With r²SCAN+rVV10, we obtain for NbNiCo4 (F-43m) (on the lattice of NbIrCo4) a total magnetic moment per atom of 1.1 Bohr magnetons per atom.
With HSE12s, we obtain for intermetallic Pt4Ni6LiAu (I4/mmm, #139) a total magnetic moment per atom of 0.6 Bohr magnetons per atom.
With DFT-r2SCAN, we obtain for the zirconium titanium vanadium sulfide ZrTiV2S8 (C2/m, #12) a total magnetic moment per atom of 0.2 Bohr magnetons per atom.
Calculations on the iron zinc tin oxide FeZnSn2O6 (R3, #146) with DFT-r2SCAN yield a total magnetic moment per atom of 0.4 Bohr magnetons per atom.
Calculations on intermetallic VPt3 (Pm-3m, #221) (+2% strain along the [111] axis, no transverse cell relaxation) with LAK (remark: doubtful) yield a total magnetic moment per atom of 0.4 Bohr magnetons per atom. As measured, unstrained VPt3 (Pm-3m) has a saturation moment per atom of 0.025 μB (4.2 K, high-field magnetization to 150 kOe).
With DFT-HSE06, we obtain for the zinc vanadium oxide ZnVO3 (Cmcm, #63) a total magnetic moment per atom of 0.2 Bohr magnetons per atom.
Calculations on intermetallic FeCd2 (Cmcm, #63) (fixed FeZn2 cell) with rMS-RPBEl yield a total magnetic moment per atom of 0.8 Bohr magnetons per atom.
Calculations on the rubidium chromium fluoride Rb2CrF5 (P4/mmm, #123) (+4.5% equibiaxial strain in (001), other strain components zero) with DFT-PBEsol yield a total magnetic moment per atom of 0.0 Bohr magnetons per atom.
With DFT-r2SCAN, we obtain for intermetallic MnAu2 (I4/mmm, #139) a total magnetic moment per atom of 1.4 Bohr magnetons per atom. Measurements on it find a saturation moment per atom of 1.16 μB (in a saturating field, field-induced ferromagnetic state, above 20 kOe).
Calculations on CuGdOSe (P4/nmm, #129) (uniaxial strain ∥ [100]: +2.25%) with HLE17 yield a total magnetic moment per atom of 1.8 Bohr magnetons per atom.
With DFT-r2SCAN, we obtain for intermetallic Ir2MnAl (P4/mmm, #123) a total magnetic moment per atom of 1.1 Bohr magnetons per atom.
With DFT-r2SCAN, we obtain for the tin chromium molybdenum sulfide Sn2CrMoS8 (P3m1, #156) (remark: not the ground state) a total magnetic moment per atom of 0.2 Bohr magnetons per atom.
With DFT-PBEsol, we obtain for ScCo2Sn (Fm-3m) (at 5 GPa) a total magnetic moment per atom of 0.3 Bohr magnetons per atom. Experiment gives ScCo2Sn (Fm-3m) at ambient pressure a saturation moment per atom of 0.255 μB (at 4.2 or 5 K).
With BEEF-vdW, we obtain for fct PtCo (+2.4% strain along the [110] axis, no transverse cell relaxation) a total magnetic moment per atom of 1.2 Bohr magnetons per atom. As measured, unstrained PtCo (P4/mmm) has a net moment of 1.2 μB/atom.
With DFT-PBEsol, we obtain for intermetallic Ni3Ag (C2/m, #12) (remark: doubtful: it relaxed to a cell whose proportions differ from the given one's by over 8%) a total magnetic moment per atom of 0.4 Bohr magnetons per atom.
Calculations on the iron rhodium germanide Fe3Rh4Ge (P4/mmm, #123) (P = 8 GPa) with DFT-HSE06 yield a total magnetic moment per atom of 1.7 Bohr magnetons per atom.
Calculations on the vanadium selenide V2Se5 (C2/c, #15) with DFT-PBEsol yield a total magnetic moment per atom of 0.2 Bohr magnetons per atom.
With PBEsol+SOC, we obtain for 1T-MnSe2 (P-3m1) a total magnetic moment per atom of 1.0 Bohr magnetons per atom. Experiment gives MnSe2 (P-3m1) a saturation moment per atom of 1.3 μB (monolayer, film, approximate, MBE-grown on GaSe-seeded GaAs).
With r²SCAN+SOC, we obtain for intermetallic WFe2Ni (P4/mmm, #123) a total magnetic moment per atom of 0.5 Bohr magnetons per atom.
With DFT-HSE06, we obtain for B2 FeCo (Pm-3m, #221) (-3% isotropic strain within the (111) plane) a total magnetic moment per atom of 2.5 Bohr magnetons per atom. Experimentally, unstrained FeCo (Pm-3m) has a saturation moment per atom of 2.4 μB (nearly complete atomic order).
Calculations on the manganese zinc selenide MnZnSe2 (R-3m, #166) with optPBE-vdW (remark: not the ground state) yield a total magnetic moment per atom of 1.2 Bohr magnetons per atom.
Calculations on TaFeNiAl (F-43m) (on the lattice of TaFeIrAl) with DFT-r2SCAN yield a total magnetic moment per atom of 0.5 Bohr magnetons per atom.
With MVS, we obtain for the hafnium vanadium nitride Hf3VN (Pm-3m, #221) (fixed Hf3TiN cell) a total magnetic moment per atom of 0.2 Bohr magnetons per atom.
Calculations on intermetallic FeAu3 (Pmmn, #59) (fixed TaAu3 cell) with DFT-PBEsol yield a total magnetic moment per atom of 0.8 Bohr magnetons per atom. In the lab, unstrained FeAu3 (alloy, Fm-3m) shows a saturation moment per atom of 0.725 μB.
With LDA+U, we obtain for the scandium vanadium fluoride ScVF6 (Fm-3m, #225) a total magnetic moment per atom of 0.2 Bohr magnetons per atom.
Calculations on the zinc vanadium oxide Zn2VO4 (C2/m, #12) with rMS-RPBEl yield a total magnetic moment per atom of 0.1 Bohr magnetons per atom.
With HISS, we obtain for intermetallic Nb5Fe (P4/mmm, #123) (+1.6% equibiaxial strain in (001), other strain components zero) a total magnetic moment per atom of 0.0 Bohr magnetons per atom.
With r²SCAN+SOC, we obtain for MoRuIrO6 (P3m1) a total magnetic moment per atom of 0.2 Bohr magnetons per atom.
Calculations on the gold chromium oxide Au2CrO2 (P-3m1, #164) (+1% equibiaxial strain in (0001), other strain components zero) with DFT-HSE06 (remark: doubtful: the k-mesh, or the interpolation on it, may be too coarse) yield a total magnetic moment per atom of 0.6 Bohr magnetons per atom.
Calculations on SnNi4SiO8 (F-43m, #216) with DFT-HSE06 yield a total magnetic moment per atom of 0.6 Bohr magnetons per atom.
Calculations on FeGa2AsS3 (Cm, #8) with DFT-r2SCAN (remark: not the ground state) yield a total magnetic moment per atom of 0.7 Bohr magnetons per atom.
With BLYP, we obtain for FeIr2Mg3 (P4/mmm) (remark: not the ground state) a total magnetic moment per atom of 0.5 Bohr magnetons per atom.